Simulation summary

- MoPtNiAl<sub>3</sub> [No. 38], +2.4% uniaxial strain along [100], other dimensions held: DFT (PBEsol) calculated band gap 0.00 eV
- Ag2AlGaSe4 [I-4]: PET-OMAD-S+D3(BJ) (machine-learned potential) elastic constant C11 80.63 GPa, elastic constant C12 62.50 GPa, elastic constant C13 57.28 GPa, elastic constant C33 70.90 GPa, elastic constant C44 -16.49 GPa
- rock-salt SnS [Fm-3m]: PET-OMAD-S (machine-learned potential) bulk modulus 62 GPa [measured: SnS (alpha): bulk modulus = 36.6 GPa]
- BiSbTe3, sheet: MACE-MPA-0+D3(BJ) (machine-learned potential) (remark: without LO-TO splitting) top optical phonon 182 cm⁻¹
- MgMnCl4, sheet: PW91 (remark: doubtful: it includes the strain energy of another functional's geometry) energy of formation -1.54 eV per atom
- Ba [Im-3m]: WC (remark: doubtful) mean Fermi velocity 3.392 10⁵ m/s
- Hg2SSe [P3m1], -2.4% biaxial strain in the (0001) plane: DFT (PBEsol) energy relative to the unstrained cell 8.889 meV/atom, mean in-plane stress, positive in tension -2.032 GPa
- ordered Si<sub>0.5</sub>Ge<sub>0.5</sub> [No. 156]: GFN1-xTB (tight binding) (remark: without LO-TO splitting) top optical phonon 433 cm⁻¹ [measured: Si0.5Ge0.5 (diamond-type random alloy, Fd-3m): highest zone-centre phonon = 490 cm⁻¹ (film, 300 K, Raman scattering)]
- Fe<sub>4</sub>Co<sub>3</sub>Pt [No. 123]: DFT (PBEsol) volume 11.7 Å³ per atom
- PbSnS<sub>2</sub> [No. 8]: DFT (PBEsol) shortest distance from Sn to its first shell of neighbours 2.846 Å, longest distance from Sn to its first shell of neighbours 2.928 Å
- ordered Cd<sub>0.8</sub>Hg<sub>0.2</sub>Te [No. 160]: Stillinger-Weber (force field) volume 33.9 Å³ per atom
- Y<sub>2</sub>Sc<sub>2</sub>InN<sub>5</sub> [No. 160], -1.5% uniaxial strain along [0001]: RPBE mean electron mass 0.35 electron masses
- TaRe [No. 65]: DFT-LDA energy of formation -0.19 eV per atom
- NiAuSn6Bi2 [P2]: DFT (PBEsol) mean distance from the Ni site to its 8 nearest neighbours 2.736 Å
- BiOI, nanosheet, +1% uniaxial strain along a shortest lattice vector: DFT (PBE) energy relative to the unstrained cell 0.621 meV/atom, uniaxial stress, positive in tension 0.710 N/m
- zinc-blende InSb [F-43m], +2% biaxial strain in the (111) plane: PET-OMat-S (machine-learned potential) (remark: without LO-TO splitting) top optical phonon 159 cm⁻¹ [measured: unstrained InSb (F-43m): highest zone-centre phonon = 179.5 cm⁻¹ (300 K, THz-TDS and far-FTIR reflectivity)]
- ordered Cd<sub>0.25</sub>Zn<sub>0.75</sub>Te [No. 215]: GLLB-SC mean electron mass 0.10 electron masses
- ordered ZnSe<sub>0.75</sub>Te<sub>0.25</sub>, nanosheet: DFT-LDA (remark: doubtful) electron affinity 3.96 eV
- ordered Mg<sub>0.375</sub>Cd<sub>0.625</sub>O [No. 6]: SevenNet-0 (machine-learned potential) volume 15.2 Å³ per atom
- ordered MgSn<sub>0.5</sub>Si<sub>0.5</sub>N<sub>2</sub> [No. 7]: DFT (PBE) mean electron mass 0.26 electron masses
- LuTaPtZn [No. 99]: PET-MAD-S 1.6 (machine-learned potential) energy of formation -0.47 eV per atom
- OsSi [No. 194], started as wurtzite: DFT-LDA calculated band gap 0.00 eV [measured: OsSi (cubic FeSi type, P213): band gap = 0.34 eV (300 K)]
- 4H-Si: Tersoff (force field) (remark: without LO-TO splitting) top optical phonon 536 cm⁻¹ [measured: Si (diamond cubic, Fd-3m): highest zone-centre phonon = 520.4 cm⁻¹ (Raman spectroscopy)]
- HfTi3C3N [R3m], -0.5% biaxial strain in the (0001) plane: DFT (PBEsol) volume 10.3 Å³ per atom
- ordered Ta<sub>0.5</sub>Nb<sub>0.5</sub>Ru [No. 99]: DFT (PBEsol) calculated band gap 0.00 eV
- Ag2F3 [R-3c]: DFT (PBEsol) volume 15.0 Å³ per atom
- CuNiAl<sub>3</sub> [No. 156]: EAM (force field) shear modulus (Hill average) 10.78 GPa, Young's modulus (Hill average) 31.07 GPa, elastic constant C11 104.9 GPa, elastic constant C12 98.49 GPa, elastic constant C13 64.25 GPa, elastic constant C33 125.4 GPa
- Sb2PAsS6 [Cm]: DFT (PBE) hole mass (harmonic mean over directions) 0.755 m_e
- matlockite-type BaFI [No. 129]: HSE06@PBE calculated band gap 5.00 eV
- CuAl<sub>3</sub> [No. 166], +0.5% biaxial strain in the (11-20) plane: DFT (PBEsol) volume 15.0 Å³ per atom
- Li<sub>2</sub>MnCl<sub>4</sub> [No. 65]: DFT (PBE) net moment 0.71 μB per atom
- ordered ScSbSe<sub>0.5</sub>S<sub>1.5</sub>Te, nanosheet: DFT (PBEsol) lowest optical phonon at the zone centre (negative if imaginary) 59.81 cm⁻¹